First-principles data

* (101) tetragonal TiZn surface in P4/mmm, film thickness 18.0 Å: LDA (VWN) density of states within about 0.2 eV of the Fermi level 1.228 states/eV per atom
* Hf2MnPd9 in P4/mmm: DFT-r2SCAN density of states within about 0.4 eV of the Fermi level 0.435 states/eV per atom, spin polarisation near the Fermi level 1.90 %, largest spin moment on one atom 4.351 μB
* Sc6Te5 in C2/m: DFT-r2SCAN volume 25.9 Å³/atom
* lithium niobite (LiNbO2), Na_Li, 12.5% Na doping: RS-DDH calculated widest gap near the Fermi level 2.352 eV, calculated gap between filled and empty levels 2.352 eV
* NbSn2 in I4/mmm, (100) surface, 9.1 Å film: vdW-DF2 (remark: doubtful: it includes the strain energy of another functional's geometry) surface energy 1.02 J/m2
* Ni6In2C in P4/mmm, N substituting for C, 1 in 4: r2SCAN+rVV10 (remark: doubtful: it includes the strain energy of another functional's geometry) substitution energy -0.23 eV
* cubic PtPS in P213: MS-B86bl (remark: doubtful: it includes the strain energy of another functional's geometry) formation energy -0.33 eV/atom
* cubic BaSrCoVO6 in F-43m: DFT-PBEsol elastic Debye temperature 599.3 K
* (110) monoclinic magnesium pyrovanadate surface in C2/m, film thickness 15.1 Å: HISS (remark: doubtful: it includes the strain energy of another functional's geometry) surface energy 0.57 J/m2
* Hf4SiP in P4/mcc, (101) surface, 4.0 Å film: BLYP (remark: doubtful: it includes the strain energy of another functional's geometry) surface energy 1.51 J/m2
* monoclinic stannous monofluorophosphate in P21/c, 2D slab, 1 ML: r2SCAN+rVV10 electron affinity 2.65 eV
* Pt3Au in Pmmm, (110) surface, 6.9 Å film: DFT-HSE06 (remark: doubtful: it includes the strain energy of another functional's geometry) surface energy 1.41 J/m2
* monoclinic NaLiScSbS4 in P2/m: TM calculated band gap 1.32 eV
* (11-20) trigonal KIrS2 surface in P-3m1, film thickness 7.3 Å: DFT-r2SCAN electron affinity 2.91 eV
* (100) tetragonal ZrAuCu surface in I4mm, film thickness 3.4 Å: DFT-r2SCAN mean distance to the nearest neighbour 2.604 Å, distance between the film's outermost nuclei 1.873 Å, shortest distance between two atoms 2.596 Å
* trigonal TiPt3Se8 in P-3m1, V_Pt^0 (site 2 of 2), 36 atoms per supercell: GFN1-xTB (tight binding) density of states within about 0.4 eV of the Fermi level 0.736 states/eV per atom
* cubic Ce3Pt3Bi4 in I-43d: DFT-PBEsol lattice constant a 9.908 Å; vs expt.: a = 10.051 Å (cubic Y3Sb4Au3 type, XRD)
* tetragonal MgLaY in I4mm: PET-MAD-S 1.6 (machine-learned potential) (remark: without LO-TO splitting) highest zone-center phonon frequency 203 cm-1
* AlB2-type titanium diboride, Sn_Ti, 1 out of 8: DFT-PBEsol substitution energy 7.59 eV
* rhombohedral Ti4CrCN4 in R3m, Pb_Ti (site 2 of 4), 1 out of 16: SevenNet-0 (machine-learned potential) substitution energy 7.08 eV
* CoBr2 in P-3m1, sheet, 2 layers: HSE12 net magnetic moment 1.00 μB/atom
* tetragonal calcium nickel nitride in P42/mmc, Pd_Ni, 25% Pd doping: DFT-r2SCAN lattice constant c 6.971 Å, mean distance from the doped site to its 2 nearest neighbours 1.956 Å, change in volume per atom 3.573 %
* Al2Si2O7, (010)-oriented film, approximately 12 Å thick, indexed in the ordered unit cell, with In on the outermost Al sites: DFT-PBEsol electron affinity 3.38 eV
* triclinic NiTeO2 in P1, V_Ni^0 (site 4 of 4), 32-atom supercell, elemental reference states: DFT-r2SCAN (remark: doubtful: it includes the strain energy of another functional's geometry) formation energy 0.98 eV